[DFT (PBEsol)] Fe4Co3Ni in Im-3m: elastic stiffness constant C44 = 143.6 GPa, largest local magnetic moment (spin contribution) = 2.677 μB
[Stillinger-Weber (force field)] ordered Hg0.625Zn0.375S0.875Se0.125 in P3m1, no. 156: elastic stiffness constant C44 = 23.71 GPa, ν_VRH = 0.346, aggregate compressional wave velocity VP = 4.130 km s⁻¹, transverse elastic wave velocity in the polycrystal = 2.005 km s⁻¹, θD from elastic constants = 234.7 K
[MACE-MPA-0 (machine-learned potential)] titanium niobium sulfide (TiNbS4) in P-4m2, no. 115: elastic stiffness constant C44 = 2.11 GPa
[PET-OMat-S (machine-learned potential)] ordered Ge0.1Si0.9 in I-4, no. 82: elastic stiffness constant C44 = 70.95 GPa, ν_VRH = 0.216, Vickers hardness (empirical model) = 8.926 GPa, aggregate compressional wave velocity VP = 7.909 km s⁻¹, transverse elastic wave velocity in the polycrystal = 4.758 km s⁻¹, θD from elastic constants = 570.7 K
[MACE-MPA-0 (machine-learned potential)] SrCeH6 in R-3m: elastic stiffness constant C44 = 45.83 GPa
[SevenNet-0 (machine-learned potential)] ordered Cd0.5Hg0.5Se in P3m1, no. 156: elastic stiffness constant C44 = 9.47 GPa, ν_VRH = 0.386, aggregate compressional wave velocity VP = 2.973 km s⁻¹, transverse elastic wave velocity in the polycrystal = 1.281 km s⁻¹, θD from elastic constants = 138.0 K
[EAM (force field)] FePt5 in P-3m1: elastic stiffness constant C44 = 58.17 GPa
[DFT-LDA] Ge3SSe2 in P-3m1, no. 164: elastic stiffness constant C44 = 76.96 GPa, ν_VRH = 0.195, aggregate compressional wave velocity VP = 5.079 km s⁻¹, transverse elastic wave velocity in the polycrystal = 3.126 km s⁻¹, θD from elastic constants = 377.2 K
[PET-OMat-S (machine-learned potential)] intermetallic WRu2 in P-3m1, no. 164: elastic stiffness constant C44 = 58.41 GPa, ν_VRH = 0.387, aggregate compressional wave velocity VP = 5.046 km s⁻¹, transverse elastic wave velocity in the polycrystal = 2.167 km s⁻¹, θD from elastic constants = 296.3 K
[DFT (PBE)] body-centered cubic W: elastic stiffness constant C44 = 143.4 GPa, ν_VRH = 0.289, aggregate compressional wave velocity VP = 5.157 km s⁻¹, transverse elastic wave velocity in the polycrystal = 2.809 km s⁻¹, θD from elastic constants = 368.9 K; vs experiment: C44 151.4 GPa (cubic, single crystal, 293 K), Poisson's ratio 0.28 (bulk), longitudinal speed of sound 5.22 km/s (ultrasonic), transverse speed of sound 2.9 km/s, Debye temperature 400 K (bcc)
[GFN1-xTB (tight binding)] CGeSi14 in P-42m, no. 111: elastic stiffness constant C44 = 60.89 GPa
[PET-OMat-S (machine-learned potential)] Zr4Nb2C3N3 in P-3m1: elastic stiffness constant C44 = 166.4 GPa
[PET-OMAD-S (machine-learned potential)] ordered MgSe0.4Te0.6 in R3m, no. 160: elastic stiffness constant C44 = 8.89 GPa, ν_VRH = 0.372, aggregate compressional wave velocity VP = 3.777 km s⁻¹, transverse elastic wave velocity in the polycrystal = 1.703 km s⁻¹, θD from elastic constants = 183.4 K
[DFT (PBEsol)] rock-salt ZrN: elastic stiffness constant C44 = 121.8 GPa, ν_VRH = 0.252, aggregate compressional wave velocity VP = 8.078 km s⁻¹, transverse elastic wave velocity in the polycrystal = 4.649 km s⁻¹, θD from elastic constants = 675.3 K; vs experiment: C44 138 GPa (295 K, neutron scattering), Poisson's ratio 0.25, Debye temperature 515 K (B1, calorimetric, computed per mole of metal atoms only, low-temperature specific heat)
[SevenNet-0 (machine-learned potential)] delafossite AgAlO2 in R-3m, no. 166: elastic stiffness constant C44 = 15.09 GPa, ν_VRH = 0.345
[EAM (force field)] intermetallic Fe2CoNi5 in P4/mmm, no. 123: elastic stiffness constant C44 = 113.2 GPa
[MACE-MPA-0 (machine-learned potential)] intermetallic FeCo2Pd2 in I4/mmm, no. 139: elastic stiffness constant C44 = 100.9 GPa, ν_VRH = 0.345, aggregate compressional wave velocity VP = 4.799 km s⁻¹, transverse elastic wave velocity in the polycrystal = 2.333 km s⁻¹, θD from elastic constants = 330.2 K
[PET-MAD-S 1.6 (machine-learned potential)] B4Sb2AsP in P-42m, no. 111: elastic stiffness constant C44 = 127.3 GPa, ν_VRH = 0.173, Vickers hardness (empirical model) = 15.94 GPa, aggregate compressional wave velocity VP = 7.049 km s⁻¹, transverse elastic wave velocity in the polycrystal = 4.433 km s⁻¹, θD from elastic constants = 586.8 K
[PET-MAD-S 1.6 (machine-learned potential)] ScInAl2N4 in P3m1: elastic stiffness constant C44 = 65.64 GPa, ν_VRH = 0.307, aggregate compressional wave velocity VP = 7.853 km s⁻¹, transverse elastic wave velocity in the polycrystal = 4.142 km s⁻¹, θD from elastic constants = 591.9 K
[DFT (PBE)] L12 NbCo3: elastic stiffness constant C44 = 162.7 GPa, ν_VRH = 0.268, aggregate compressional wave velocity VP = 6.680 km s⁻¹, transverse elastic wave velocity in the polycrystal = 3.762 km s⁻¹, θD from elastic constants = 543.4 K
[MACE-MPA-0 (machine-learned potential)] hafnium zirconium niobium nitride (Hf2ZrNb3N6) in P3m1, no. 156: elastic stiffness constant C44 = 149.4 GPa, ν_VRH = 0.342, aggregate compressional wave velocity VP = 6.525 km s⁻¹, transverse elastic wave velocity in the polycrystal = 3.201 km s⁻¹, θD from elastic constants = 475.4 K
[SevenNet-0 (machine-learned potential)] Hf2Co12P7 in P-6: elastic stiffness constant C44 = 68.16 GPa, ν_VRH = 0.378, aggregate compressional wave velocity VP = 5.836 km s⁻¹, transverse elastic wave velocity in the polycrystal = 2.584 km s⁻¹, θD from elastic constants = 383.7 K
[MACE-MPA-0 (machine-learned potential)] hexagonal GaN, on the lattice of AlN: elastic stiffness constant C44 = 78.90 GPa, ν_VRH = 0.318, aggregate compressional wave velocity VP = 7.340 km s⁻¹, transverse elastic wave velocity in the polycrystal = 3.791 km s⁻¹, θD from elastic constants = 573.8 K; vs experiment: unstrained GaN (P63mc): Poisson's ratio 0.183 (298 K), transverse speed of sound 4.44 km/s (from the single-crystal elastic constants), Debye temperature 600 K (298 K); unstrained GaN (wurtzite, P63mc): C44 103 GPa, longitudinal speed of sound 8 km/s
[DFT (PBE)] ordered Ga0.5Al0.5As0.5Sb0.5 in P3m1, no. 156 (remark: doubtful): elastic stiffness constant C44 = 26.04 GPa, ν_VRH = 0.265, Vickers hardness (empirical model) = 4.390 GPa, aggregate compressional wave velocity VP = 4.493 km s⁻¹, transverse elastic wave velocity in the polycrystal = 2.539 km s⁻¹, θD from elastic constants = 280.2 K